Computed values

Sr3Cu4Zn7 in C2/m by r²SCAN → atomic volume 20 Å³ per atom
GdYAg2Se4 in Cmm2 by r²SCAN → mean Ag Bader volume 21.6 Å³, mean Gd Bader volume 17.3 Å³, mean Y Bader volume 15.2 Å³, mean Se Bader volume 30.9 Å³
monoclinic RbNaInBr3 (rubidium sodium indium bromide) in P2_1/m, #11 by r2SCAN+rVV10 → hole effective mass along b 6.2 m_0, m_h* (5° from a*) 19 m_0
triclinic C24H44N2O4 in P-1, #2 by r2SCAN+rVV10 → electron DOS mass m_de 8.2 m_0, electron effective density of states (Nc) at 300 K 5.9e+20 cm⁻³, energy offset of the second conduction band from the first 0.99 eV, m_h* 33 m_0, hole density-of-states effective mass 15 m_0, effective density of states in the valence band at 300 K 1.4e+21 cm⁻³
tetragonal Zr-Nb-In compound ZrNbIn2 in P4/mmm, #123 by r²SCAN → K_0 117 GPa
Ba4Sb2O in I4mm by r2SCAN+rVV10 → splitting of the top two valence bands 0.00 eV
monoclinic Ca-Zn-Al compound Ca2ZnAl3 in Cm, #8 by r²SCAN → d_NN(Zn–Al) 2.63 Å, d_NN(Al–Al) 2.68 Å, d_NN(Ca–Al) 3.12 Å
orthorhombic (NH4)2BeF4 in Pnma, #62 by r2SCAN+rVV10 → atomic volume 8 Å³ per atom [measured: volume = 7.87 Å³/atom (diffraction)]
monoclinic C17H15NS in P2_1, #4 by r2SCAN+rVV10 → mean net atomic charge of C from Bader analysis 0.02 e, mean net atomic charge of H from Bader analysis 0.05 e, mean net atomic charge of N from Bader analysis -1.31 e, mean net atomic charge of S from Bader analysis 0.29 e
PdAu6In in Amm2 by r²SCAN → ε″ (interband, 3 eV) 7.8, ε″ (interband, 5 eV) 5.1
Pd8Sb2S in C2/m by r²SCAN → Drude plasma frequency 3.63 eV, v_F,rms 4.87 ×10⁵ m/s, ρλ 19.1 ×10⁻¹⁶ Ω m², smallest principal plasma frequency 2.54 eV, maximum Drude plasma frequency 4.34 eV, ρλ product along the best axis 14.4 ×10⁻¹⁶ Ω m²
orthorhombic Ca-Sn compound CaSn in Cmcm, #63 by r²SCAN → Ca-site V_zz -0.66 ×10²¹ V/m², EFG asymmetry parameter η at the Ca site 0.22, Ca quadrupolar coupling constant C_Q (absolute value) 0.653 MHz, highest nuclear quadrupole resonance frequency of calcium 0.139 MHz, Sn-site V_zz -17.9 ×10²¹ V/m², EFG asymmetry parameter η at the Sn site 0.42